Calculated properties

MACE-MPA-0 (machine-learned potential) run on NbMnCoAl in F-43m, -1.5% biaxial strain in the (001) plane finished: wavenumber of the lowest-lying optical phonon at the Brillouin zone centre (negative if imaginary) = 214.5 cm^-1
PBEsol run on hexagonal Mn5Si3 in P63/mcm, no. 193, [11-20] axis strained by +2%, remaining dimensions unchanged finished: nearest-neighbor distance averaged over all atoms = 2.296 angstrom, shortest center-to-vertex distance in the Si coordination polyhedron = 2.292 angstrom, maximum first-shell bond length around silicon = 2.709 angstrom
PBE run on rhombohedral ordered Ge0.125Si0.875 in R3m, no. 160 finished: average electron effective mass = 0.27 m_0
PET-OMat-S (machine-learned potential) run on trigonal Zn6SSe2Te3 in P3m1, no. 156 finished: K_0 = 49 GPa
mBJ run on Y2Zr2O5Se2 in I4/mmm, at 4 GPa finished: average electron effective mass = 0.76 m_0
PBE run on wurtzite AlSb in P63mc, -0.5% biaxial strain in the (11-20) plane (remark: doubtful) finished: average high-frequency dielectric constant = 11.73, long-wavelength index of refraction (isotropic average) = 3.425; vs experiment: unstrained AlSb (F-43m): electronic permittivity = 10.24, refractive index = 3.3 (at 2000 nm, 300 K, transmission and reflectance)
PBE run on orthorhombic TiZrS3O in Amm2, no. 38, at the lattice parameters of HfZrS3O (remark: doubtful) finished: N(E) within ~0.2 eV of E_F = 0.072 states/eV per atom
PBE run on orthorhombic ordered Mg0.25Zn0.5Hg0.25Se in Pmm2, no. 25, +1% (001) biaxial strain, out-of-plane dimension fixed finished: wavenumber of the lowest-lying optical phonon at the Brillouin zone centre (negative if imaginary) = 27.79 cm^-1